Simulation summary

Gd2Rh3Si5 in Ibam / PBE+U / unit-cell edge length a 9.914 angstrom / unit-cell parameter b 11.69 angstrom / unit-cell parameter c 5.779 angstrom
ZrHfMo₄N₆ in P-3m1, -1% uniaxial strain along [0001] / PBEsol / unit-cell edge length a 2.901 angstrom / unit-cell parameter c 17.06 angstrom / density ρ 9.848 g cm⁻³ / mean distance to the closest neighbouring atom 2.178 angstrom / shortest Hf nearest-neighbour distance 2.235 angstrom / distance from Hf to its farthest first-shell neighbor 2.235 angstrom
Bi2Te3-type In2Te3 in R-3m / PBE+D3(BJ) / unit-cell edge length a 4.286 angstrom / unit-cell parameter c 28.27 angstrom / density ρ 6.785 g cm⁻³ / mean distance to the closest neighbouring atom 2.951 angstrom / shortest Te nearest-neighbour distance 2.907 angstrom / distance from Te to its farthest first-shell neighbor 3.130 angstrom; vs measured: a = 4.27, c = 29.65 Å (tetradymite type, high-pressure phase); In2Te3 (F-43m): density 5.75 g/cm³
CdPbSTe in R3m / PBEsol / unit-cell edge length a 4.198 angstrom / unit-cell parameter c 20.57 angstrom / density ρ 7.606 g cm⁻³ / mean distance to the closest neighbouring atom 2.877 angstrom
MgCd₂Zn₃O₆ in P3m1, +1% biaxial strain in the (0001) plane / LDA / unit-cell edge length a 3.304 angstrom / unit-cell parameter c 16.09 angstrom / density ρ 5.908 g cm⁻³ / mean distance to the closest neighbouring atom 1.968 angstrom / distance from O to its farthest first-shell neighbor 2.173 angstrom / relative change in the (0001) interplanar spacing -1.022 %
ScInN₂ in R-3m, +1.5% uniaxial strain along [0001] / PBE / unit-cell edge length a 3.274 angstrom / unit-cell parameter c 15.99 angstrom / density ρ 6.304 g cm⁻³ / mean distance to the closest neighbouring atom 2.292 angstrom / shortest Sc nearest-neighbour distance 2.270 angstrom / distance from Sc to its farthest first-shell neighbor 2.270 angstrom
SnZnSeTe in Pm, -2% biaxial strain in the (001) plane / r2SCAN / unit-cell edge length a 4.434 angstrom / unit-cell parameter b 4.145 angstrom / unit-cell parameter c 6.490 angstrom / density ρ 5.517 g cm⁻³ / mean distance to the closest neighbouring atom 2.536 angstrom / shortest Zn nearest-neighbour distance 2.388 angstrom
LaInSTe in R3m / PBEsol / unit-cell edge length a 4.378 angstrom / unit-cell parameter c 22.72 angstrom / density ρ 5.460 g cm⁻³ / mean distance to the closest neighbouring atom 3.029 angstrom
WMoTe4 in P21/m, +2.4% biaxial strain in the (001) plane / rVV10 / unit-cell edge length a 6.542 angstrom / unit-cell parameter b 3.646 angstrom / unit-cell parameter c 13.78 angstrom / density ρ 7.988 g cm⁻³ / mean distance to the closest neighbouring atom 2.792 angstrom / shortest Te nearest-neighbour distance 2.741 angstrom
rhombohedral barium metatitanate, -1.5% biaxial strain in the (0001) plane / PBE / unit-cell edge length a 5.662 angstrom / unit-cell parameter c 7.126 angstrom / density ρ 5.871 g cm⁻³ / mean distance to the closest neighbouring atom 2.060 angstrom / shortest O nearest-neighbour distance 1.876 angstrom / distance from O to its farthest first-shell neighbor 1.876 angstrom; vs measured: unstrained BaTiO3 (R3m): a = 5.656, c = 6.953 Å (diffraction); unstrained BaTiO3 (phase II): density 6.02 g/cm³ (calculated density, as from X-ray cell)
Mn₂PAs in Pmc2₁, -1.5% biaxial strain in the (001) plane / PBE / unit-cell edge length a 3.255 angstrom / unit-cell parameter b 5.870 angstrom / unit-cell parameter c 5.384 angstrom / density ρ 6.965 g cm⁻³ / mean distance to the closest neighbouring atom 2.298 angstrom / shortest As nearest-neighbour distance 2.342 angstrom
lithium metagallate in P4/mmm / PBE / unit-cell edge length a 3.000 angstrom / unit-cell parameter c 3.848 angstrom / density ρ 5.210 g cm⁻³ / mean distance to the closest neighbouring atom 1.924 angstrom; vs measured: LiGaO2 (orthorhombic, point group mm2, Pna21): density 4.187 g/cm³ (single crystal)